Computed values

- alpha-quartz germania (P3221, trigonal), (10-10) plane strained biaxially by +2%: mBJ computed smallest direct gap 5.641 eV; vs experiment: unstrained GeO2 (hexagonal, quartz type, P3121): band gap = 6.6 eV
- ordered Ge0.25Si0.75 (P-4m2, tetragonal): PBE0@PBE computed smallest direct gap 1.794 eV
- Na4BN2Cl (P4/mmm, tetragonal): SCAN computed smallest direct gap 1.319 eV
- Sb4S3Se3 (Pm), +0.5% uniaxial strain along [010]: DFT-r2SCAN computed smallest direct gap 1.188 eV; vs experiment: Sb4S3Se3 (alloy, Pnma): band gap = 1.33 eV (nanostructure, optical absorption)
- ordered In0.25Ga0.75Se0.75S0.25 (P3m1, trigonal), +3% [11-20]/[0001] shear strain: PBE0@PBE computed smallest direct gap 1.951 eV
- monoclinic hafnia (P21/c, monoclinic): DFT-PBEsol computed smallest direct gap 4.000 eV; vs experiment: smallest direct gap = 5.61 eV (monoclinic, powder, 300 K, diffuse reflectance)
- Ag2H2OSe (Pm, monoclinic), +3% [010]/[100] shear strain: HSE06+D3(BJ) (remark: doubtful: the step to a band edge, which was taken from another method's bands, may not hold here) computed smallest direct gap 0.634 eV
- CaSO4 (Pmn21): HSE03 computed smallest direct gap 8.023 eV
- ordered Mg0.5Zn0.5F2 (P-421m, tetragonal), (001) plane strained biaxially by +3%: PBE0@PBE computed smallest direct gap 8.165 eV
- CuAu-ordered Ga0.5In0.5P, 1.5 GPa: WC computed smallest direct gap 0.904 eV; vs experiment: Ga0.5In0.5P (alloy, F-43m) at ambient pressure: band gap = 1.9 eV (298 K, direct, random alloy (disordered Ga/In))
- indium monotelluride (P63/mmc, hexagonal): r²SCAN+rVV10 computed smallest direct gap 0.698 eV; vs experiment: InTe (P63/mmc): band gap = 1.8 eV (film, 2 layers, scanning tunnelling spectroscopy)
- PbSnO2 (P4mm, tetragonal): HSE06@PBE computed smallest direct gap 2.385 eV
- HfSnO4 (Cmmm, orthorhombic): DFT-HSE06 computed smallest direct gap 3.850 eV
- zinc sulphide (P3m1, trigonal): HSE06@PBE computed smallest direct gap 3.335 eV; vs experiment: ZnS (β, zincblende, F-43m): band gap = 3.84 eV
- ordered Ga0.5Al0.5N (Pm, monoclinic): HSE06@PBE computed smallest direct gap 4.086 eV
- Sc2BAl3N6 (Cm, monoclinic): DFT-PBEsol computed smallest direct gap 1.980 eV
- Te2As2S (C2/m, monoclinic), +2.4% biaxial (100) strain at constant perpendicular cell length: PBE+D3(BJ) computed smallest direct gap 0.370 eV
- ZrSiC2 (P63mc, hexagonal): DFT-PBEsol computed smallest direct gap 0.846 eV
- ordered Mg0.25Cd0.25Zn0.5O (Pm, monoclinic), (001) plane strained biaxially by +0.8%: HSE06@PBE computed smallest direct gap 2.242 eV
- AlBNP (P3m1): DFT (LDA) computed smallest direct gap 1.304 eV
- GaAlO3 (R32, rhombohedral), 5 GPa: GW (G0W0@PBE) computed smallest direct gap 6.345 eV; vs experiment: GaAlO3 (alloy, R-3c): band gap = 6.45 eV (film, XPS energy-loss onset)
- 2H-gallium phosphide: GW (G0W0@PBE) computed smallest direct gap 2.154 eV; vs experiment: GaP (P63mc): band gap = 2.19 eV (nanostructure, film, 10 K, photoluminescence excitation)
- Mg5ZnO6 (C2/m, monoclinic), (001) plane strained biaxially by +2%: DFT (LDA) computed smallest direct gap 3.427 eV
- titanium dioxide (P3121, trigonal): PBE+U computed smallest direct gap 3.731 eV; vs experiment: TiO2 (anatase, I41/amd): smallest direct gap = 3.5 eV